Task: estimate the SevenNet-0 (machine-learned potential) result for monoclinic ordered Sn0.25Si0.75O2 [#5].
Answer: lowest optical phonon at the zone centre (negative if imaginary) 67.21 cm⁻¹

Task: estimate the PBEsol result for tetragonal lead zirconate (PbZrO3) [#99] (-0.75% biaxial strain in the (001) plane).
Answer: lowest optical phonon at the zone centre (negative if imaginary) -44.49 cm⁻¹

Q: What does PBEsol give for rhombohedral ordered Sc0.5In0.5N [#166] (+1% biaxial strain in the (10-10) plane)?
A: The lowest optical phonon at the zone centre (negative if imaginary) is 121.1 cm⁻¹.

Task: estimate the SevenNet-0+D3(BJ) (machine-learned potential) result for HfZrCl8 [P2].
Answer: lowest optical phonon at the zone centre (negative if imaginary) 37.00 cm⁻¹

Task: estimate the PET-MAD-S 1.6 (machine-learned potential) result for trigonal In2NP [#156].
Answer: lowest optical phonon at the zone centre (negative if imaginary) 69.11 cm⁻¹

Task: estimate the PET-OMAD-S (machine-learned potential) result for tetragonal Ba2BiTaO6 [#87] (+2.4% uniaxial strain along [001]).
Answer: lowest optical phonon at the zone centre (negative if imaginary) 35.99 cm⁻¹

Q: What does r2SCAN give for ruthenium (Ru) (+2.25% biaxial strain in the (0001) plane, other dimensions held)?
A: The lowest optical phonon at the zone centre (negative if imaginary) is 183.9 cm⁻¹.

Q: What does PBEsol give for orthorhombic MgCuP [#62]?
A: The lowest optical phonon at the zone centre (negative if imaginary) is 73.77 cm⁻¹.

Q: What does SevenNet-0 (machine-learned potential) give for orthorhombic ordered NiGe0.25Si0.75 [#26]?
A: The lowest optical phonon at the zone centre (negative if imaginary) is 67.74 cm⁻¹.

Task: estimate the PBEsol result for Si2N2O [Cmc21] (-4.5% biaxial strain in the (001) plane).
Answer: lowest optical phonon at the zone centre (negative if imaginary) 203.9 cm⁻¹, mean electronic relative permittivity 3.523 and long-wavelength refractive index (mean over directions) 1.877
In the lab, unstrained Si2N2O (Cmc21) shows a refractive index of 1.74 (at 589 nm, least principal value).

Q: What does PBE give for WSiC2 [P3m1]?
A: The lowest optical phonon at the zone centre (negative if imaginary) is 153.9 cm⁻¹.

Q: What does SevenNet-l3i5 (machine-learned potential) give for rhombohedral TaRuCN [#160]?
A: The lowest optical phonon at the zone centre (negative if imaginary) is 81.06 cm⁻¹.

Q: What does PET-OMAD-S (machine-learned potential) give for Al2AsP [Imm2]?
A: The lowest optical phonon at the zone centre (negative if imaginary) is 100.2 cm⁻¹.

Q: What does SevenNet-0 (machine-learned potential) give for La2RuAlO6 [Fm-3m]?
A: The lowest optical phonon at the zone centre (negative if imaginary) is -204.7 cm⁻¹.

Q: What does SevenNet-0 (machine-learned potential) give for tetragonal Lu2FeAlO6 [#87] (remark: not the ground state)?
A: The lowest optical phonon at the zone centre (negative if imaginary) is -238.1 cm⁻¹.

Task: estimate the PET-OMat-S (machine-learned potential) result for monoclinic Nb2TiVO8 [#12].
Answer: lowest optical phonon at the zone centre (negative if imaginary) -88.24 cm⁻¹